Calculated properties

When Nb$_2$Ta$_2$CN (P3m1) is calculated with AM05, the DOS within ~0.2 eV of E$_F$ is 0.376 states/eV per atom.

When AlCuNi (Cmcm) (biaxial ε$_∥$ = +1.2%, (010) plane) is calculated with PBEsol, the volume per atom is 11.8 Å³ per atom.

We ran r2SCAN on IrBaAgH$_6$ (F$\bar{4}$3m) and found that its mass per unit volume is 6.668 g/cc, its mean nearest-neighbour distance is 1.901 Å, its length of lattice vector a is 7.616 Å and its average nearest-neighbor distance at the 12-coordinate Ag site is 2.703 Å.

We ran AM05 on Al$_4$GaAsSb$_4$ (R3m) (biaxial ε$_∥$ = -1.5%, (0001) plane) and found that its calculated energy gap is 0.00 eV.

When KIrS2 (P3m1) is calculated with r2SCAN, the ΔH$_f$ is -0.76 eV/atom.

We ran HSE06 on LuLaSbTe (R3m) and found that its lowest Γ-point phonon frequency excluding acoustic modes (imaginary reported as negative) is 91.54 cm^-1.

When half-Heusler RuTaSb is calculated with r2SCAN, the lowest Γ-point phonon frequency excluding acoustic modes (imaginary reported as negative) is 161.7 cm^-1, the lattice thermal conductivity (κ$_{xx}$ + κ$_{yy}$ + κ$_{zz}$)/3 at room temperature is 22.88 W m⁻¹ K⁻¹ and the mean phonon thermal conductivity κ$_{ph}$ at room temperature, excluding phonon-isotope scattering is 23.25 W m⁻¹ K⁻¹.

We ran MACE-MPA-0 (machine-learned potential) on gray tin (tin) (biaxial ε$_∥$ = +2.4%, (001) plane) and found that its volume per atom is 36.4 Å³ per atom. Experiment gives unstrained Sn (Fd-3m) a volume of 34.19 Å³/atom (diffraction).

When Ir$_3$Hf (Pm$\bar{3}$m) (external pressure of 2 GPa) is calculated with vdW-DF-cx, the DOS within ~0.2 eV of E$_F$ is 0.693 states/eV per atom and the average electron speed at the Fermi level is 5.104 10⁵ m/s.

We ran LDA on Bi$_2$Ni$_2$LaBa (P$\bar{3}$m1) and found that its DOS within ~0.2 eV of E$_F$ is 0.783 states/eV per atom.

We ran PET-OMat-S (machine-learned potential) on MgBa$_2$SeO$_6$ (Fm$\bar{3}$m) and found that its lowest Γ-point phonon frequency excluding acoustic modes (imaginary reported as negative) is 130.1 cm^-1.

When lanthanum tungsten nitride (Pmc2$_1$) (constrained to the YWN$_3$ lattice) is calculated with HISS, the calculated energy gap is 2.68 eV. When unstrained LaWN3 (R3c) is measured, the band gap is 1.2 eV (powder).

When Al$_2$ZnTa (I$\bar{4}$m2) is calculated with HSE06, the elastic stiffness coefficient c$_{13}$ is 62.56 GPa, the elastic stiffness coefficient c$_{33}$ is 251.2 GPa, the elastic stiffness coefficient c$_{44}$ is 104.0 GPa, the ν (Hill average) is 0.221, the polycrystalline P-wave velocity is 5.667 km s⁻¹ and the shear sound speed (polycrystalline) is 3.391 km s⁻¹.

We ran r²SCAN+rVV10 on PtSn$_2$S$_3$Se$_3$ (Cm) and found that its volume per atom is 23.2 Å³ per atom.

We ran PBEsol on AlGaHgTe$_3$Se (P1) and found that its m$_h$* (harmonic average over directions) is 0.196 m_e, its VRH shear modulus G is 17.93 GPa, its polycrystalline Young's modulus (Hill) is 45.25 GPa, its highest Gamma-point phonon wavenumber of the calculated cell is 334.0 cm^-1, its ν (Hill average) is 0.262 and its polycrystalline P-wave velocity is 3.039 km s⁻¹.

We ran HSE06 on PbTe$_2$ (I4/mcm) (+2.25% [110]/[001] shear strain) and found that its strain energy E$_s$ is 1.104 meV atom⁻¹ and its σ$_{shear}$ is 0.474 GPa.

When MnZr$_3$O (Pm$\bar{3}$m) is calculated with PBEsol, the ΔH$_f$ is -1.02 eV/atom.

When ZnLiFrTeSe (C222$_1$) is calculated with PET-MAD-S 1.6+D3(BJ) (machine-learned potential), the VRH shear modulus G is 17.11 GPa, the polycrystalline Young's modulus (Hill) is 41.65 GPa, the ν (Hill average) is 0.217, the polycrystalline P-wave velocity is 2.883 km s⁻¹, the shear sound speed (polycrystalline) is 1.733 km s⁻¹ and the Debye temperature (elastic) is 185.2 K.

When NbTe$_3$Se$_8$ (C2/m) is calculated with HLE17, the DOS within ~0.4 eV of E$_F$ is 0.409 states/eV per atom.

When SnAg$_4$Sb (P4/mmm) is calculated with rMS-RPBEl, the calculated energy gap is 0.00 eV.

We ran optB86b-vdW on Sc3Co2Ga (P4/mmm) (remark: doubtful: it includes the strain energy of another functional's geometry) and found that its ΔH$_f$ is -0.48 eV/atom.

We ran r2SCAN on YScAl2N4 (C2/m) and found that its calculated energy gap is 1.19 eV.

When Sn$_4$F$_4$I$_3$Br (Cm) is calculated with rVV10, the ΔH$_f$ is -1.67 eV/atom.

When MgCa$_3$N (Pm$\bar{3}$m) is calculated with SOGGA, the ΔH$_f$ is -0.46 eV/atom.

We ran PBEsol on Al$_5$PAsSb$_3$ (Imm2) (external pressure of 1 GPa) and found that its volume per atom is 25.5 Å³ per atom.

When B1 zirconium carbide (+1% [111] uniaxial strain) is calculated with HSE06 (remark: without LO-TO splitting), the top zone-centre optical mode is 413 cm^-1. Experiment gives unstrained ZrC (Fm-3m) a zone-centre TO phonon of 13 THz (zone-centre optical mode, TO and LO not distinguished).

We ran PBEsol on In$_2$Y$_2$SeS$_5$ (P1) and found that its low-frequency dielectric constant is 19.8.

When BiTeF (P3m1) (+1.6% uniaxial strain along [11-20]) is calculated with r²SCAN0, the calculated energy gap is 2.33 eV.

We ran HSE06 on ordered Ga$_{0.5}$Al$_{0.5}$N (P4/mmm) (ε$_{biax}$ = +2% in the (100) plane, all other strains zero) and found that its calculated direct band gap is 3.221 eV.

When full-Heusler AlNi$_2$Mn is calculated with PET-OMat-S (machine-learned potential) (remark: without LO-TO splitting), the top zone-centre optical mode is 311 cm^-1.

We ran r2SCAN on Cu$_8$TiZrSc$_2$ (I4/mmm) (constrained to the Sc$_2$ZrTiAg$_8$ lattice) and found that its net magnetization is 0.11 Bohr magnetons per atom.

When Al$_3$InN$_3$As (Pm) is calculated with r2SCAN, the lowest Γ-point phonon frequency excluding acoustic modes (imaginary reported as negative) is 85.20 cm^-1.